{"formula": "NbReO5Cl2", "sg": "Cm", "xc": "r2SCAN+rVV10", "net spin moment [μB/atom]": 0.00}
{"formula": "Li6AsF3", "sg": "P-3", "xc": "DFT-r2SCAN", "density ρ [g/cm³]": 2.44, "ΔE vs. competing phases [meV per atom]": 120, "cohesive energy of the solid [eV/atom]": 3.61}
{"formula": "Al3FeMg2S8", "sg": "R3m", "xc": "DFT-r2SCAN", "density ρ [g/cm³]": 2.78, "ΔE vs. competing phases [meV per atom]": 61, "cohesive energy of the solid [eV/atom]": 4.24}
{"formula": "NaAl(CO3)(OH)2", "sg": "Imma", "xc": "DFT-HSE06", "enthalpy of formation [eV/atom]": -1.91, "experiment": "formation enthalpy -1963 kJ/mol, or -2.035 eV/atom (powder, 298 K, HCl solution calorimetry)"}
{"formula": "SrLi4As2", "sg": "R-3m", "xc": "r2SCAN+rVV10", "density ρ [g/cm³]": 3.31, "ΔE vs. competing phases [meV per atom]": -12, "cohesive energy of the solid [eV/atom]": 3.08}
{"formula": "ordered Mg2.5Zn0.5As2", "sg": "C2", "xc": "r2SCAN+rVV10", "net spin moment [μB/atom]": 0.00}
{"formula": "Pb9Pd", "sg": "I4/m", "xc": "DFT-r2SCAN", "net spin moment [μB/atom]": 0.00}
{"formula": "Pt6HfSc", "sg": "P63/mmc", "xc": "DFT-PBE", "density ρ [g/cm³]": 17.75, "ΔE vs. competing phases [meV per atom]": 14, "cohesive energy of the solid [eV/atom]": 6.52, "electronic DOS g(EF) [per eV per atom]": 0.67}